DFT results

PBE run on monoclinic ordered Ge0.5Si2.5N4 in #6, V_N^0 (site 1 of 8), supercell of 28 atoms finished: largest atomic spin magnetic moment = 0.097 Bohr magnetons
LAK run on hexagonal tin carbide (SnC) in #186, V_Sn^0 (site 2 of 2), supercell of 32 atoms finished: largest atomic spin magnetic moment = 0.419 Bohr magnetons
HSEsol run on GdAlO3 in R-3c finished: largest atomic spin magnetic moment = 6.858 Bohr magnetons [observed: GdAlO3 (Pnma): ordered moment 6.1 μB (for Gd, below 0.83 of the Néel temperature, neutron diffraction)]
PW91 run on CdMnSe2 in R3m, (11-20) surface, 8.6 Å film finished: largest atomic spin magnetic moment = 4.227 Bohr magnetons
HSE06 run on monoclinic Cr2Ti3ZrN6 in #10 (remark: doubtful) finished: largest atomic spin magnetic moment = 2.562 Bohr magnetons
LDA run on monoclinic NiCoFe(100) surface in #12, film thickness 17.8 Å finished: largest atomic spin magnetic moment = 1.689 Bohr magnetons
r2SCAN run on tetragonal cobalt chromite (CoCr2O4) in #141 finished: largest atomic spin magnetic moment = 2.846 Bohr magnetons
r2SCAN+rVV10 run on tetragonal NiNa5SO2 in #123 finished: largest atomic spin magnetic moment = 0.808 Bohr magnetons
PBE run on chromium(III) bromide (CrBr3), 2D sheet finished: largest atomic spin magnetic moment = 2.737 Bohr magnetons
AM05+U run on ilmenite nickel titanium oxide in #148 finished: largest atomic spin magnetic moment = 1.760 Bohr magnetons [observed: ordered moment 2.25 μB (for Ni)]
PBE run on Hf2TiVO8 in Pm, neutral Hf vacancy (site 2 of 2), 24-atom cell finished: largest atomic spin magnetic moment = 0.407 Bohr magnetons
r2SCAN+rVV10 run on orthorhombic NiMnF4 in #65 finished: largest atomic spin magnetic moment = 4.147 Bohr magnetons
HSE06 run on layered perovskite VSr2O4 finished: largest atomic spin magnetic moment = 0.825 Bohr magnetons
MS2 run on triclinic SnNa4O3 in #1, V_Na^0 (site 4 of 4), supercell of 32 atoms finished: largest atomic spin magnetic moment = 0.076 Bohr magnetons
PBEsol run on PbSnTe2 in R-3m, neutral Sn-on-Te antisite, 28-atom cell finished: largest atomic spin magnetic moment = 0.009 Bohr magnetons
HSE06 run on trigonal indium(III) antimonide (InSb) in #156, V_In^0, supercell of 36 atoms finished: largest atomic spin magnetic moment = 0.066 Bohr magnetons
r2SCAN run on monoclinic hafnium germanate (HfGeO4) in #15, vanadium incorporated on the Hf sublattice, 1/4 substitution finished: largest atomic spin magnetic moment = 1.067 Bohr magnetons
PBEsol run on A15 AlV3, Zn_Al, 1/8 substitution finished: largest atomic spin magnetic moment = 0.001 Bohr magnetons
PBEsol run on trigonal Ru2SnBa3O9 in #164 (remark: doubtful) finished: largest atomic spin magnetic moment = 1.293 Bohr magnetons
PBEsol run on triclinic Sc4Y4Si4O19F in #1 finished: largest atomic spin magnetic moment = 0.198 Bohr magnetons
AM05 run on MnZn3 in P63/mmc, (0001) surface, 8.7 Å film finished: largest atomic spin magnetic moment = 3.684 Bohr magnetons
PBE run on orthorhombic Ni2Rb3KO4 in #38 finished: largest atomic spin magnetic moment = 1.181 Bohr magnetons
MS2 run on HfC in P63mc, neutral Hf vacancy (site 1 of 2), 32-atom cell finished: largest atomic spin magnetic moment = 0.152 Bohr magnetons
LDA run on rhombohedral chromium trichloride, 2D sheet, N = 2 layers finished: largest atomic spin magnetic moment = 3.124 Bohr magnetons
PBEsol run on α-cristobalite silicon dioxide in #92, H_i^0, supercell of 24 atoms (remark: doubtful) finished: largest atomic spin magnetic moment = 0.251 Bohr magnetons
PBE run on orthorhombic magnesium manganite (MgMn2O4) in #70 finished: largest atomic spin magnetic moment = 3.789 Bohr magnetons
PBEsol run on rock-salt europium(II) oxide(001) surface, film thickness 5.1 Å finished: largest atomic spin magnetic moment = 6.679 Bohr magnetons
HSE06 run on Sr3Fe2O5Br2 in I4/mmm (remark: not the ground state) finished: largest atomic spin magnetic moment = 3.920 Bohr magnetons [observed: ordered moment 4.07 μB (for Fe, at 2 K, by neutron diffraction, on a powder)]
r2SCAN run on rhombohedral manganese monosulfide (MnS) in #166 finished: largest atomic spin magnetic moment = 4.343 Bohr magnetons [observed: MnS (α, Fm-3m): ordered moment 5 μB (for Mn, low temperature, neutron diffraction)]
vdW-DF-cx run on ScBiFe2O6 in R3 (remark: not the ground state) finished: largest atomic spin magnetic moment = 4.005 Bohr magnetons
vdW-DF-C09 run on AuCrO2 in R-3m, (11-20) surface, 9.1 Å film finished: largest atomic spin magnetic moment = 2.887 Bohr magnetons
PBE run on AuBe5-type Ni5Zr finished: largest atomic spin magnetic moment = 0.278 Bohr magnetons